Calculated properties

## Sr2MgTeO6 [#12]
hybrid DFT (HSE06) results
calculated widest gap near the Fermi level: 4.518 eV
calculated gap between filled and empty levels: 4.518 eV

## delafossite copper gallium oxide
PBEsol+D3(BJ)+U results
calculated widest gap near the Fermi level: 1.342 eV
calculated gap between filled and empty levels: 1.342 eV
measured: band gap 2.55 eV (powder, optical absorption)

## CuAsF5 [C2/c], Cl substituting for F (next to 1 As), 1 in 20
r2SCANh results
remark: not the ground state; doubtful
calculated widest gap near the Fermi level: 3.069 eV

## Rb2SrSn2Se4 [C2/m], I substituting for Se (7-fold site), 1 in 12
HSEsol results
calculated widest gap near the Fermi level: 0.727 eV
calculated gap between filled and empty levels: 0.727 eV
net spin moment of the cell: 1 μB
largest spin moment on one atom: 0.285 μB